Calculated properties

In the lab, FePS3 (C2/m) shows an ordered moment of 4.52 μB (monoclinic layered, single crystal, for Fe, 2 K, single-crystal neutron diffraction). With rev-vdW-DF2+U, we obtain for iron thiophosphate [C2/m, monoclinic] a maximum local spin moment of 3.695 μ_B.

Calculations on V₂Se₅ [I4/mmm, tetragonal] with GGA-PBEsol yield a V/N of 33.3 Å3/atom.

Calculations on ReSn₃S₈ [P6̄m2, hexagonal] (in the Mo₃ReS₈ lattice) with LDA yield a magnetic moment per atom of 0.00 Bohr magnetons per atom.

With r²SCAN, we obtain for Ta₂Si₃C₂Ge₃ [R3m, rhombohedral] a DOS within ~0.2 eV of EF of 0.469 states/eV per atom.